[MS1] Cu3TeF8 in C222: net magnetization = 0.06 μB per atom
[PBEsol] MnFe3Co2Pd4 in Pmm2 (remark: doubtful: a reported test of magnetic order or of stability may not show what is said of it): net magnetization = 1.03 μB per atom
[r2SCAN+SOC] rhombohedral FeLiSe2 in R-3m: net magnetization = 1.15 μB per atom
[HSE06] hexagonal Sn2AgNiU2 in P-6m2: net magnetization = 0.90 μB per atom
[PBEsol] NaAgMnH6 in F-43m: net magnetization = 0.33 μB per atom
[r²SCAN] V9O17 in P-1, +0.75% biaxial strain in the (001) plane: net magnetization = 0.42 μB per atom
[AM05] monoclinic Pd2PtFe2Mn in P2/m (remark: not the ground state): net magnetization = 1.76 μB per atom
[OFR2] cubic InFe4Ti in F-43m, +1.6% biaxial strain in the (111) plane (remark: doubtful): net magnetization = 1.07 μB per atom
[vdW-DF] trigonal Mn3Zn3Se2Te4 in P3m1: net magnetization = 1.23 μB per atom
[LDA] orthorhombic FeVAs2 in Pmc21, spins up-up-down-down: net magnetization = 0.00 μB per atom
[PBEsol] NiFe in Pm-3m: net magnetization = 1.74 μB per atom [measured: Fe0.5Ni0.5 (alloy, Fm-3m): saturation moment per atom = 1.69 μB (experimental value quoted from Swartzendruber et al.)]
[PBEsol] Fe3As in P63/mmc, spins 120° order: net magnetization = 0.00 μB per atom